PBE0 run on trigonal In4Te2SeS (#156), -4.5% (0001) biaxial strain, out-of-plane dimension fixed finished: computed smallest direct gap = 1.630 eV
PBEsol run on L10 CoPt, 4.5 GPa finished: density of states within about 0.2 eV of the Fermi level = 1.086 states/eV per atom, mean Fermi velocity = 3.951 10⁵ m/s, spin polarisation near the Fermi level = -60.08 %, largest spin moment on one atom = 1.794 μB, Drude plasma energy (mean over directions) = 7.166 eV, Drude plasma energy (in the basal plane) = 7.385 eV [experiment: CoPt (P4/mmm): ordered moment = 1.7 μB (for Co, on a powder)]
PBEsol run on GaAlO3 (R3c), +2.4% uniaxial strain along [0001] finished: mean transverse strain = -0.473 %
PBE run on monoclinic Ga4AlPAs4 (#8) finished: computed band gap = 1.18 eV
PBEsol run on orthorhombic ZnGa2Se4 (#40), (001)-plane biaxial strain: -0.5% finished: lattice constant a = 7.742 Å, lattice constant b = 7.731 Å, lattice constant c = 10.95 Å, density = 5.279 g/cm³, mean distance to the nearest neighbour = 2.403 Å, shortest distance from Se to its first shell of neighbours = 2.366 Å [experiment: unstrained ZnGa2Se4 (defect chalcopyrite, I-4): density = 5.21 g/cm³ (structure type marked uncertain)]
HSE06@PBE run on trigonal Al4TeSeS2 (#156) finished: computed band gap = 1.09 eV
r2SCAN run on monoclinic CdZn3O4 (#6), +3% (001) biaxial strain, out-of-plane dimension fixed (remark: doubtful: it includes the strain energy of another functional's geometry) finished: energy relative to the unstrained cell = 48.28 meV/atom
PBE run on tetragonal BaPb2Sn3O9 (#123), uniaxially strained by +4.5% along [110], zero transverse strain finished: computed band gap = 0.42 eV
vdW-DF-C09 run on open-framework Si (Si24) (Cmcm), -3.6% uniaxial strain along [010] (remark: doubtful: the gap is so narrow that the bands may be inverted) finished: hole mass (harmonic mean over directions) = 0.293 m_e [experiment: unstrained Si (phase not stated): hole mass = 0.16 m_e (smallest effective mass)]
SevenNet-0 (machine-learned potential) run on TaSbS5 (I4mm) (remark: doubtful: it relaxed to a cell whose proportions differ from the given one's by over 8%) finished: formation energy = -0.26 eV per atom
optB88-vdW run on hexagonal AlB7N8 (#187), 3 GPa finished: mean electron effective mass = 0.54 electron masses
PBEsol run on cubic Ca3In (#225), +2% (001) biaxial strain, out-of-plane dimension fixed finished: density of states within about 0.2 eV of the Fermi level = 0.705 states/eV per atom, mean Fermi velocity = 4.100 10⁵ m/s, energy relative to the unstrained cell = 4.032 meV/atom, mean in-plane stress, positive in tension = 1.067 GPa
PBEsol run on tetragonal Hf3ZrO8 (#115) finished: volume = 11.0 Å³ per atom
r2SCAN run on tetragonal Zr2TiMoN4 (#119) finished: lattice constant a = 4.461 Å, lattice constant c = 8.817 Å, density = 7.237 g/cm³, mean distance to the nearest neighbour = 2.177 Å, shortest distance from Mo to its first shell of neighbours = 2.214 Å, longest distance from Mo to its first shell of neighbours = 2.232 Å
PBEsol run on monoclinic Mg2CdZnO4 (#6) finished: bulk modulus = 120 GPa
r2SCAN run on hexagonal VN (#187), at the lattice parameters of TaN finished: density of states at the Fermi level = 0.122 states/eV per atom
PBEsol run on γ-Mg2GeO4, (110)-plane biaxial strain: +2% (remark: doubtful) finished: hole mass (harmonic mean over directions) = 0.913 m_e
rigid-ion Morse (force field) run on orthorhombic SnSi3O8 (#65), uniaxially strained by +2.4% along [100], zero transverse strain finished: energy relative to the unstrained cell = 7.262 meV/atom, uniaxial stress, positive in tension = 10.12 GPa
PBEsol run on rhombohedral WMo (#166), at the lattice parameters of NbMo finished: density of states within about 0.2 eV of the Fermi level = 0.751 states/eV per atom, mean Fermi velocity = 7.024 10⁵ m/s
LDA run on tetragonal Sn3C2Ge (#119) finished: volume = 18.7 Å³ per atom
mBJ run on orthorhombic KScSn2O6 (#38), at the lattice parameters of KScTi2O6 finished: computed band gap = 4.68 eV
HSE06 run on alpha-quartz GeO2 finished: computed smallest direct gap = 5.403 eV [experiment: band gap = 6.6 eV (hexagonal, quartz type)]
PBEsol run on HfWTi2O8 (Pmmm) finished: lattice constant a = 3.015 Å, lattice constant b = 6.599 Å, lattice constant c = 6.736 Å, density = 7.263 g/cm³, mean distance to the nearest neighbour = 1.981 Å
HSE06@PBE run on orthorhombic Cd5S4Se (#44), uniaxial [001] strain of +2.4% finished: computed smallest direct gap = 1.728 eV